Task: estimate the HSE06@PBE result for Al6As3PSb2 (P3m1, #156) (6 GPa).
Answer: computed band gap 1.12 eV

Task: estimate the PBE result for AgNi2Sn (Fm-3m, #225) (+0.8% (111) biaxial strain).
Answer: lattice constant a 6.213 Å, density 9.527 g/cm³, mean distance to the nearest neighbour 2.661 Å, shortest distance from Sn to its first shell of neighbours 2.658 Å, longest distance from Sn to its first shell of neighbours 2.701 Å and strain normal to the (111) plane -0.592 %

Q: What does PBEsol give for CaHfO6RuSr (F-43m, #216)?
A: The density of states within about 0.2 eV of the Fermi level is 0.273 states/eV per atom, the spin polarisation near the Fermi level is -83.01 % and the largest spin moment on one atom is 1.391 μB.

Q: What does HSE06@PBE give for hexagonal GaS (-1.6% (0001) biaxial strain)?
A: The computed band gap is 2.37 eV.
In experiments on unstrained GaS (P63/mmc), the band gap is 2.5 eV.

Q: What does PBE0@PBE give for an ultrathin sheet of GaN?
A: The ionization potential is 6.59 eV.

Q: What does rev-vdW-DF2 give for MoCrS2Se2 (P3m1) (+2.4% biaxial strain in the (0001) plane)?
A: The strain normal to the (0001) plane is -2.421 %.

Q: What does r2SCAN+rVV10 give for HfS2 (P63mc)?
A: The volume is 22.5 Å³/atom.

Task: estimate the PBE result for Zr2Rh2BiSb (R3m) (+1.5% uniaxial strain along [0001]).
Answer: mean transverse strain -0.447 %

Task: estimate the PBE result for V6Mn2Co4C (Fd-3m).
Answer: lattice constant a 10.64 Å

Q: What does PBEsol give for brannerite-type O6ThTi2 (uniaxially strained by +3% along [001]) (remark: without LO-TO splitting)?
A: The highest zone-center phonon is 723 cm-1.
Experiment gives unstrained O6ThTi2 (brannerite (monoclinic), C2/m) a highest zone-centre phonon of 765 cm⁻¹ (ceramic, Raman spectroscopy).

Q: What does PBEsol give for C6Si5Sn (Pm, #6) (+0.75% (001) biaxial strain)?
A: The volume is 11.3 Å³/atom.

Q: What does PBEsol give for PdSi (Pmmn, #59)?
A: The density of states at the Fermi level is 0.245 states/eV per atom and the mean Fermi velocity is 7.217 10⁵ m/s.

Q: What does PBE+SOC give for an ultrathin sheet of GeS2?
A: The ionization potential is 5.68 eV.

Q: What does PBEsol give for Cr2MoO9 (P-3m1) (on the lattice of Re2MoO9) (remark: doubtful)?
A: The mean distance to the nearest neighbour is 1.868 Å and the mean distance from the Cr site to its 6 nearest neighbours is 1.862 Å.

Q: What does PBEsol give for AlAsIn2Sb2 (P3m1, #156) (in the unit cell of Ga2AlAsSb2)?
A: The mean distance to the nearest neighbour is 2.562 Å and the mean distance from the In site to its 4 nearest neighbours is 2.642 Å.

Q: What does LDA give for rock-salt ClLi (Fm-3m, #225) (-2% (110) biaxial strain)?
A: The energy relative to the unstrained cell is 3.472 meV/atom and the mean in-plane stress, positive in tension is -1.877 GPa.

Task: estimate the PET-OMat-S+D3(BJ) (machine-learned potential) result for ordered Hg0.5Zn0.5S (P3m1, #156) (uniaxially strained by -2% along [11-20]).
Answer: volume 22.4 Å³/atom

Q: What does PBE give for delta-NbNi3 (-1% (001) biaxial strain)?
A: The volume is 12.2 Å³/atom.
Experimentally, unstrained NbNi3 (Pmmn) has a volume of 12.44 Å³/atom (diffraction).

Task: estimate the HSE06 result for CrKO7P2 (C2, #5).
Answer: magnetic moment 0.27 μB/atom

Q: What does PBEsol give for Cr2Tl (I4/mmm, #139) (-3% (001) biaxial strain)?
A: The density of states within about 0.2 eV of the Fermi level is 0.947 states/eV per atom, the mean Fermi velocity is 2.898 10⁵ m/s, the energy relative to the unstrained cell is 12.76 meV/atom and the mean in-plane stress, positive in tension is -4.941 GPa.

Q: What does MS2 give for Na2NbO6Ta (R-3, #148)?
A: The formation energy is -2.63 eV/atom.

Q: What does MACE-MPA-0 (machine-learned potential) give for CsK2 (P63/mmc) (-3% biaxial strain in the (0001) plane)?
A: The volume is 84.1 Å³/atom.

Task: estimate the PBE result for Ba2O6SnTi (P4/mmm, #123) (-2.4% (100) biaxial strain).
Answer: lattice constant c 8.000 Å, density 6.615 g/cm³, mean distance to the nearest neighbour 2.159 Å, shortest distance from Ba to its first shell of neighbours 2.795 Å, longest distance from Ba to its first shell of neighbours 2.938 Å and strain normal to the (100) plane 1.791 %

Task: estimate the PBE result for In2NP (R3m, #160).
Answer: density 5.429 g/cm³, mean distance to the nearest neighbour 2.295 Å, lattice constant a 3.877 Å, lattice constant c 19.36 Å and mean distance from the N site to its 4 nearest neighbours 2.286 Å

Task: estimate the HSE06@PBE result for an ultrathin sheet of Mo2SSe3Te4W2 (+1% in-plane biaxial strain) (remark: doubtful).
Answer: ionization potential 5.66 eV

Task: estimate the r2SCAN result for cubic BaO3Ti (Pm-3m, #221) (+2.4% (001) biaxial strain).
Answer: density 5.874 g/cm³, mean distance to the nearest neighbour 2.173 Å, shortest distance from Ba to its first shell of neighbours 2.839 Å, longest distance from Ba to its first shell of neighbours 2.895 Å and strain normal to the (001) plane -1.592 %
As measured, unstrained BaO3Ti (cubic, Pm-3m) has a density of 6.02 g/cm³.

Q: What does PBEsol give for TiPdSi2 (Pmc21)?
A: The density of states within about 0.2 eV of the Fermi level is 0.431 states/eV per atom.

Task: estimate the PBE result for ordered W0.5Mo0.5O3 (Cmm2, #35) (remark: doubtful).
Answer: hole mass (harmonic mean over directions) 1.737 m_e

Q: What does PBE give for Cu2GaInO4 (P-3m1, #164)?
A: The computed band gap is 0.36 eV.

Q: What does r2SCAN+D3(BJ) give for Cd4Se2STe (Pmm2) (-3% uniaxial strain along [100])?
A: The electron effective mass is 0.10 m_e.

Q: What does PBE give for IrPt3Si4 (Pm, #6) (+3% (001) biaxial strain)?
A: The density of states within about 0.2 eV of the Fermi level is 0.253 states/eV per atom, the energy relative to the unstrained cell is 23.56 meV/atom and the mean in-plane stress, positive in tension is 7.938 GPa.

Q: What does PET-OMat-S (machine-learned potential) give for MgMnTe2 (P-4m2, #115)?
A: The volume is 33.2 Å³/atom.